Computed values

Crystal; Symmetry; Case; lab value; Functional; Result
B4C (tetraboron carbide); Cm; -; B4C (R-3m): formation enthalpy -0.148 eV/atom (298 K); PET-OMATPES (a learned potential that was trained on r2SCAN), at its own relaxed structure and not DFT's; formation energy -0.1 eV per atom
ε-iron monosilicide; P2_13; -; -; DFT (PBE); volume 11 Å³ per atom
AuSe (gold monoselenide); C2/m; -; volume 23.02 Å³/atom (diffraction); PBE0; volume 28 Å³ per atom
beta-magnesium molybdate; -; -; volume 13.23 Å³/atom (293 K, diffraction); PET-OMATPES (a learned potential that was trained on r2SCAN), at its own relaxed structure and not DFT's; volume 13 Å³ per atom
zircon-type yttrium orthoarsenate; I4_1/amd; -; -; BLYP; computed least direct gap 3.67 eV
CeNi2Al3; P6/mmm; -; -; HSE06+D3; formation energy -0.7 eV per atom
KOH (caustic potash); P2_1/c; -; a = 5.947 Å (77 K, neutron powder diffraction, on the paper's own axes); DFT (PBEsol); "lattice constant a 5.478 Å; lattice constant b 3.940 Å; lattice constant c 7.844 Å; cell angle β 111.08 degrees"
β-plumbic oxide; -; r2SCAN-optimized structure; formation enthalpy -277 kJ/mol (rutile, 298 K); RPA; formation energy -0.9 eV per atom